When La2MoN2O2 in P-6m2 is calculated with MACE-MPA-0 (machine-learned potential) (remark: without LO-TO splitting), the highest optical phonon frequency at Γ is 490 cm-1. We ran optB88-vdW on SiTa in P6_3/mmc (under 4.5 GPa) (remark: without LO-TO splitting) and found that its highest optical phonon frequency at Γ is 462 cm-1. When N3Sc2Y in P-3m1 (-0.8% uniaxial strain parallel to [1-100]) is calculated with PET-OMAD-S+D3(BJ) (machine-learned potential) (remark: without LO-TO splitting), the highest optical phonon frequency at Γ is 655 cm-1. When MnOsTi2 in Fm-3m is calculated with SevenNet-0 (machine-learned potential) (remark: without LO-TO splitting), the highest optical phonon frequency at Γ is 238 cm-1. We ran PET-OMat-S (machine-learned potential) on Bi2Hg3 in P-3m1 (remark: without LO-TO splitting) and found that its highest optical phonon frequency at Γ is 81 cm-1. When AlSb in R-3m (at 4 GPa) is calculated with PBEsol (remark: without LO-TO splitting), the highest optical phonon frequency at Γ is 220 cm-1. In the lab, AlSb (F-43m) at ambient pressure shows a highest zone-centre phonon of 319 cm⁻¹ (infrared reststrahlen reflectivity). We ran PET-OMAD-S (machine-learned potential) on CHf2N2Zr in P3m1 (remark: without LO-TO splitting) and found that its highest optical phonon frequency at Γ is 624 cm-1. We ran PBEsol on In2NP in P-4m2 (remark: without LO-TO splitting) and found that its highest optical phonon frequency at Γ is 427 cm-1. We ran PET-MAD-S 1.6 (machine-learned potential) on Al2Ge2LaNa in Pmm2 (remark: without LO-TO splitting) and found that its highest optical phonon frequency at Γ is 393 cm-1. We ran PET-OMat-S (machine-learned potential) on MoWO6 in P4/mmm (remark: without LO-TO splitting) and found that its highest optical phonon frequency at Γ is 948 cm-1. We ran r2SCAN on 2H-AlP (+1% equibiaxial strain in (0001)) (remark: without LO-TO splitting) and found that its highest optical phonon frequency at Γ is 430 cm-1. We ran MACE-MPA-0+D3(BJ) (machine-learned potential) on Hf2S3Se3Ti in P3m1 (remark: without LO-TO splitting) and found that its highest optical phonon frequency at Γ is 327 cm-1. When a sheet of S2W (in-plane strain: -0.8%, biaxial) is calculated with PBE (remark: without LO-TO splitting), the highest optical phonon frequency at Γ is 431 cm-1. When Pd2Zn3 in P4/mmm is calculated with PET-OMat-S (machine-learned potential) (remark: without LO-TO splitting), the highest optical phonon frequency at Γ is 195 cm-1. We ran SevenNet-0 (machine-learned potential) on CrMoN3Nb in Imm2 (remark: without LO-TO splitting) and found that its highest optical phonon frequency at Γ is 549 cm-1. We ran GFN1-xTB (tight binding) on N8Si5Zr in R-3m (remark: without LO-TO splitting) and found that its highest optical phonon frequency at Γ is 756 cm-1. We ran PET-OMat-S (machine-learned potential) on ordered Al0.5Ga0.5N in P3m1 (remark: without LO-TO splitting) and found that its highest optical phonon frequency at Γ is 687 cm-1. When WMoS2Te2 in P-6m2 (at 4 GPa) is calculated with PBE+D3(BJ) (remark: without LO-TO splitting), the highest optical phonon frequency at Γ is 414 cm-1. We ran Vashishta (force field) on α-quartz SiO2 in P3121 (at 10 GPa) (remark: without LO-TO splitting) and found that its highest optical phonon frequency at Γ is 720 cm-1. Experimentally, SiO2 (P3221) at ambient pressure has a highest zone-centre phonon of 1157 cm⁻¹ (1.5 K, infrared reflectivity fit). We ran r2SCAN on ordered In0.5Al0.5N in P-6m2 (remark: without LO-TO splitting) and found that its highest optical phonon frequency at Γ is 683 cm-1. We ran r2SCAN on Br2PPb2Rb in P-6m2 (+2% biaxial (0001) strain at constant perpendicular cell length) (remark: without LO-TO splitting) and found that its highest optical phonon frequency at Γ is 206 cm-1. When γ-InSe in R3m is calculated with vdW-DF2 (remark: without LO-TO splitting), the highest optical phonon frequency at Γ is 196 cm-1. As measured, it has a highest zone-centre phonon of 225 cm⁻¹ (γ (3R), single crystal, A1 nonpolar mode, Raman scattering). We ran PET-OMat-S (machine-learned potential) on HfVW in Imma (remark: without LO-TO splitting) and found that its highest optical phonon frequency at Γ is 317 cm-1. When ordered Sn0.5Si0.5O2 in Cmmm (under +5.4% shear between [100] and [001]) is calculated with PBE (remark: without LO-TO splitting), the highest optical phonon frequency at Γ is 807 cm-1. When cuprite (Cu2O) is calculated with PET-MAD-S 1.6 (machine-learned potential) (remark: without LO-TO splitting), the highest optical phonon frequency at Γ is 660 cm-1. In the lab, it shows a highest zone-centre phonon of 605 cm⁻¹ (cuprite, single crystal, infrared reflectance with Kramers-Kronig transformation). When Ti3NbN4 in R-3m is calculated with PET-OMat-S (machine-learned potential) (remark: without LO-TO splitting), the highest optical phonon frequency at Γ is 573 cm-1. When ZrGa8 in I4/mmm is calculated with PET-OMAD-S (machine-learned potential) (remark: without LO-TO splitting), the highest optical phonon frequency at Γ is 161 cm-1. We ran LDA on BaSrNb2O6 in Fm-3m (remark: without LO-TO splitting) and found that its highest optical phonon frequency at Γ is 765 cm-1. When Al3Co in Pm-3m (-1.5% uniaxial strain parallel to [111]) is calculated with r2SCAN (remark: without LO-TO splitting), the highest optical phonon frequency at Γ is 434 cm-1. We ran PET-OMat-S (machine-learned potential) on NdCoB2 in Pmn21 (remark: without LO-TO splitting) and found that its highest optical phonon frequency at Γ is 1031 cm-1. We ran MACE-MPA-0 (machine-learned potential) on GaP2Tl in R3m (in the unit cell of TlInP2) (remark: without LO-TO splitting) and found that its highest optical phonon frequency at Γ is 281 cm-1. When ScAlBN3 in P3m1 is calculated with MACE-MPA-0 (machine-learned potential) (remark: without LO-TO splitting), the highest optical phonon frequency at Γ is 986 cm-1.